Computed values

PBE run on ordered Sc₀.₇₅In₀.₂₅N (#12), +0.75% [001] uniaxial strain finished: lattice constant a = 14.07 Å, lattice constant b = 3.232 Å, lattice constant c = 10.73 Å, density = 5.322 g/cm³, mean distance to the nearest neighbour = 2.246 Å, shortest distance from N to its first shell of neighbours = 2.201 Å
HSE06@PBE run on SnBi₂Te₄, 2D sheet, constrained to the GeBi₂Te₄ lattice finished: ionization potential = 4.81 eV
optB88-vdW run on ordered Al₀.₂₅Ga₀.₇₅BNP (#187), +1% (0001) biaxial strain finished: calculated band gap = 0.30 eV
PBEsol run on Ce₂GaSb₄As (#107), -3.6% (001) biaxial strain finished: density of states within about 0.2 eV of the Fermi level = 0.955 states/eV per atom, energy relative to the unstrained cell = 28.09 meV/atom, mean in-plane stress, positive in tension = -5.424 GPa
PBEsol run on ScBa₂Au₃O₇ (#47), under an applied pressure of 8 GPa finished: lattice constant a = 3.811 Å, lattice constant b = 4.099 Å, lattice constant c = 11.99 Å, density = 9.067 g/cm³, mean distance to the nearest neighbour = 2.147 Å, mean distance from the Au site to its first shell of neighbours = 2.067 Å
PET-OMat-S (machine-learned potential) run on Ti₂V₂Si₃Pd (#6) finished: shear modulus (Hill average) = 57.89 GPa, Young's modulus (Hill average) = 154.1 GPa, Poisson's ratio (Hill average) = 0.331, longitudinal speed of sound in a polycrystal = 6.467 km/s, transverse speed of sound in a polycrystal = 3.249 km/s, elastic Debye temperature = 442.9 K
PBEsol run on FeCo2Pd (P-6m2) finished: volume = 11.8 Å³/atom
rSCAN run on Pd₄InBi (#187), under an applied pressure of 8 GPa finished: density of states within about 0.2 eV of the Fermi level = 0.454 states/eV per atom
r2SCAN run on Ba2HfPbO6 (P4/mmm), -1.2% uniaxial strain along [001] finished: electron effective mass = 0.22 m_e
PBEsol run on AgInB2C2 (P-3m1) finished: density = 6.776 g/cm³, mean distance to the nearest neighbour = 1.995 Å, lattice constant a = 2.810 Å, lattice constant c = 9.618 Å, mean distance from the Ag site to its 12 nearest neighbours = 2.679 Å
vdW-DF run on BAs (P63/mmc), +4.5% uniaxial strain along [11-20], other dimensions held (remark: without LO-TO splitting) finished: highest zone-center phonon = 729 cm-1 [measured: unstrained BAs (zinc blende, F-43m): highest zone-centre phonon = 698 cm⁻¹ (single crystal, 294 K, Raman spectroscopy)]
PBEsol run on A15 V3Si (Pm-3n) finished: density = 5.985 g/cm³, mean distance to the nearest neighbour = 2.392 Å, lattice constant a = 4.648 Å, mean distance from the V site to its 14 nearest neighbours = 2.701 Å [measured: density = 5.76 g/cm³ (A15, calculated from X-ray cell), a = 4.71 Å]
MACE-MPA-0 (machine-learned potential) run on CdHgZnSe₃ (#44), -0.75% [100] uniaxial strain finished: volume = 28.1 Å³/atom
PBEsol run on GaBN₂ (#160) finished: transverse speed of sound in a polycrystal = 5.051 km/s, elastic Debye temperature = 817.9 K
r2SCAN run on TiMoAl₄ (#13) finished: density of states within about 0.4 eV of the Fermi level = 0.588 states/eV per atom
LDA run on ordered NbTi₃Si₃.₅Ge₀.₅ (#47), under +0.75% shear between [100] and [010] finished: density of states within about 0.4 eV of the Fermi level = 0.615 states/eV per atom